DFT results

Ra2MgF6(100) surface in I4/mmm, 6.1 Å film by DFT-r2SCAN => E_surf 0.67 J/m2
Ba2SrZn, (110) film, about 8 Å thick, with Rb for the outermost Ba by vdW-DF2 => work function Φ 2.58 eV
MgHgTe2(100) surface in Pmn21, 4.6 Å film by DFT-PBEsol => theoretical lowest direct bandgap 1.945 eV
Ta3Nb2Fe(010) surface in Cmmm, 13.5 Å film by HSEsol (remark: doubtful: it includes the strain energy of another functional's geometry) => E_surf 2.67 J/m2
ruthenium trioxide (RuO3) in P6322, (11-20) facet, 9.4 Å film by DFT-r2SCAN => E_surf 0.70 J/m2
CsYSnCl6 in P312 by HSE12s => theoretical lowest direct bandgap 4.853 eV
MnFe4B2P in Fmmm, substitutional chromium on the manganese site (Cr_Mn), 1 in 4 by DFT-PBEsol => lattice parameter along the a axis 7.668 angstrom, lattice constant b 7.677 angstrom, c-axis length 10.04 angstrom, mean distance between the dopant and its 4 nearest neighbours 2.172 angstrom, volume change per atom -0.053 %
RaWF6 in R-3m, (11-20) surface, 7.6 Å film by DFT-r2SCAN => mean nearest-neighbour distance 2.060 angstrom, film thickness measured between the outermost atomic centers 6.822 angstrom, minimum atomic pair distance r_min 1.917 angstrom
LaPdSi in I41md, (110) surface, 12.0 Å film by MS-PBEl => work function Φ 3.39 eV
Au3F8 in P21/c by r2SCAN+D3(BJ) => DOS near EF (about ±0.4 eV) 0.255 states/eV per atom
AuSb2S2 in P-1, substitutional zinc on the gold site (Zn_Au), 1 in 6 by HSE12s => DOS near EF (about ±0.4 eV) 0.199 states/eV per atom
In3AlP2As2 in C2, neutral aluminum vacancy (V_Al), 32-atom cell by DFT-r2SCAN => theoretical largest Eg near the Fermi energy 0.969 eV, theoretical energy of the lowest unoccupied state relative to the highest occupied state 0.000 eV
Co3PdNi6 in P21/m, substitutional silver on the palladium site (Ag_Pd), 1 in 4 by MACE-MPA-0 (machine-learned potential) => energy of substitution 0.70 eV
zirconium diselenide (ZrSe2) in R-3m, sheet, 1 layer by r2SCAN+D3(BJ) => theoretical lowest direct bandgap 1.445 eV; vs lab value: bulk ZrSe2 (P-3m1): smallest direct gap = 1.61 eV
Zr8N2O in C2/m, neutral Zr vacancy (12-fold site), 33-atom cell, from the pure elements by r2SCAN+SOC (remark: doubtful: it includes the strain energy of another functional's geometry) => ΔEf 2.82 eV
D022 VPd3 in I4/mmm, Fe substituting for Pd (site 2 of 2), 1 in 24 by DFT-r2SCAN (remark: doubtful: the cells may be in different spin or electronic states, so their differences needn't come from the stated change) => energy of substitution -0.13 eV
ScNi4Cu in F-43m, neutral Cu-on-Sc antisite, 24-atom cell by DFT (LDA) => DOS near EF (about ±0.4 eV) 0.986 states/eV per atom
Ge2Si3 in I41, substitutional boron on the silicon site (B_Si) (next to 1 Ge and 3 Si), 1 in 24 by DFT-HSE06 => theoretical largest Eg near the Fermi energy 0.959 eV, theoretical energy of the lowest unoccupied state relative to the highest occupied state 0.000 eV
Co2Pt2NiAl(010) surface in C2/m, 5.5 Å film by vdW-DF-cx => theoretical band gap 0.00 eV
MgNi5P2(010) surface in Immm, 9.6 Å film by BEEF-vdW => DOS near EF (about ±0.2 eV) 0.528 states/eV per atom
Ti3Ga5 in Pmmm, neutral gallium antisite on the titanium site (Ga_Ti) (next to 10 Ga and 2 Ti), 32-atom cell, Ga-rich by DFT-r2SCAN => ΔEf 0.93 eV
In2Ga3As3Sb2 in Cm, substitutional germanium on the arsenic site (Ge_As) (site 1 of 3), 1 in 9 by DFT-r2SCAN => lattice parameter along the a axis 14.15 angstrom, lattice constant b 4.207 angstrom, c-axis length 10.47 angstrom, mean distance between the dopant and its 4 nearest neighbours 2.486 angstrom, volume change per atom -0.390 %
Ti2PdSi2(100) surface in P4/mbm, 9.3 Å film by DFT-HSE06 => theoretical band gap 0.00 eV
In3Ga4P3As4 in R3m, substitutional germanium on the indium site (Ge_In) (next to 4 As), 1 in 9 by DFT-r2SCAN (remark: doubtful: the k-mesh, or the interpolation on it, may be too coarse) => energy of substitution 1.06 eV
Ti2RhPtGa2 in P-6m2, substitutional niobium on the titanium site (Nb_Ti), 25% Nb by LAK => DOS near EF (about ±0.4 eV) 0.532 states/eV per atom
CaFeNiAs2(100) surface in I-4m2, 6.0 Å film by WC (remark: not the ground state; doubtful: it includes the strain energy of another functional's geometry) => E_surf 1.42 J/m2
Ru3OsTe4Se4 in C2/m by DFT-PBEsol => ΔH_mix relative to OsTeSe (P2/m) and RuTeSe (P2/m) 0.395 meV/atom
Pt3GeBi5(10-10) surface in P31m, 5.7 Å film by DFT-PBEsol => work function Φ 4.11 eV
germanium dioxide (GeO2) in I4/m, substitutional vanadium on the germanium site, 12.5% V by r2SCAN50 => theoretical energy of the lowest unoccupied state relative to the highest occupied state 7.210 eV, net spin magnetic moment per cell 1 μB, maximum atom-resolved spin moment 0.873 μB
RbLiCrO4 in P31c, neutral rubidium vacancy (V_Rb), 42-atom cell, from the pure elements by optB88-vdW (remark: doubtful: it includes the strain energy of another functional's geometry) => ΔEf 5.80 eV
AuGaSe2(010) surface in Pna21, 4.3 Å film by DFT-HSE06 => E_vac − E_CBM 3.62 eV
strontium tungstate (SrWO4), (010) film, about 12 Å thick (on the ordered crystal's own axes), with Se for the outermost O by WC => E_vac − E_CBM 4.55 eV